Computed values

## AuIn₂Pd in P3̄m1, trigonal, biaxially strained by +3% in the (0001) plane
DFT (LDA) results
remark: without LO-TO splitting
highest zone-center phonon: 218 cm⁻¹

## AuNiSrZn in R3m, rhombohedral
DFT (r2SCAN) results
volume: 21.5 Å³ per atom

## VNi in P4/mmm
DFT (r2SCAN) results
density of states within about 0.2 eV of the Fermi level: 0.878 states/eV per atom
mean Fermi velocity: 3.721 10⁵ m/s

## BiIn₅Sb₂SnTe in P1, triclinic
DFT (PBEsol) results
theoretical band gap: 0.00 eV

## O₉YZr₄ in P1, triclinic, at 5 gigapascals
DFT (PBEsol) results
lowest optical phonon at the zone centre (negative if imaginary): 109.8 cm⁻¹

## BaCs₂Sn₂Te₄ in C2/m, monoclinic
DFT (PBEsol) results
remark: doubtful
mean electronic relative permittivity: 8.502
long-wavelength refractive index (mean over directions): 2.916

## D022 TaPt3 in I4/mmm
PET-MAD-S 1.6 (machine-learned potential) results
shear modulus (Hill average): 108.2 GPa
Young's modulus (Hill average): 279.3 GPa
elastic constant C11: 317.4 GPa
elastic constant C12: 175.5 GPa
elastic constant C13: 163.0 GPa
elastic constant C33: 366.2 GPa

## Ir₂PdZn₄ in I4/mmm, tetragonal
hybrid DFT (HSE06) results
volume: 15.2 Å³ per atom

## NaBrF2 in P63/mmc
DFT (LDA) results
mean electronic relative permittivity: 2.488
long-wavelength refractive index (mean over directions): 1.577

## orthorhombic nickel monogermanide in Pnma, orthorhombic, +1.5% [010] uniaxial strain
DFT (PBEsol) results
density of states within about 0.2 eV of the Fermi level: 0.303 states/eV per atom
uniaxial stress, positive in tension: 1.373 GPa

## AgSbTe in C2/c, monoclinic
DFT (r2SCAN) results
remark: doubtful: two programs disagree under PBEsol
volume: 29.5 Å³ per atom

## Ba₂H₅Ir in I4mm, tetragonal
DFT (r2SCAN) results
mean distance to the nearest neighbour: 1.986 Å
lattice constant a: 5.628 Å
lattice constant c: 8.256 Å
mean distance from the Ba site to its 10 nearest neighbours: 2.871 Å

## ordered Sn₀.₃₇₅Ge₀.₃₇₅Si₀.₂₅ in Pmm2, orthorhombic
GFN1-xTB (tight binding) results
volume: 26.7 Å³ per atom

## Br₃FHRb₅ in Cm, monoclinic
DFT (r2SCAN) results
theoretical smallest direct gap: 3.912 eV

## 2H-YCuO2 in P63/mmc, +0.8% uniaxial strain along [0001]
MS-B86bl results
volume: 15.7 Å³ per atom

## AuBaGa₂Mg in Imm2, orthorhombic
r2SCAN+SOC results
volume: 23.5 Å³ per atom

## MgAl2HfO6 in R3
BLYP results
formation energy: -3.26 eV per atom

## ordered In₀.₅Al₀.₅As₀.₂₅Sb₀.₇₅ in R3m, rhombohedral, in the In₂Al₂PSb₃ lattice
DFT (PBEsol) results
density of states within about 0.2 eV of the Fermi level: 0.039 states/eV per atom

## ordered Sc₀.₂₅In₀.₂₅Ga₀.₅N in I4̄, tetragonal
optB88-vdW results
volume: 13.5 Å³ per atom

## Cd₅S₃SeTe₂Zn in Cm, monoclinic
DFT (PBEsol) results
lowest optical phonon at the zone centre (negative if imaginary): 31.09 cm⁻¹

## In₂S₃ (diindium trisulfide) in Imm2, orthorhombic, +1% [100] uniaxial strain
DFT (r2SCAN) results
volume: 26.8 Å³ per atom
measured: unstrained In2S3 (R-3c): volume 21.83 Å³/atom (diffraction)

## MgS₆Sr₅ in C2/m, monoclinic, in the Ca₅MgS₆ lattice
DFT (r2SCAN) results
remark: without LO-TO splitting
highest zone-center phonon: 315 cm⁻¹

## Na2LiTlI4 in Cmmm, +1% biaxial strain in the (010) plane, other dimensions held
DFT (LDA) results
static dielectric constant: 12.8

## Sb₂Se₂Te in R3m, rhombohedral, -1.2% [11̄00] uniaxial strain
SevenNet-l3i5+D3(BJ) (machine-learned potential) results
volume: 27.6 Å³ per atom
measured: unstrained Sb2Se2Te (R3m): volume 28.79 Å³/atom (diffraction)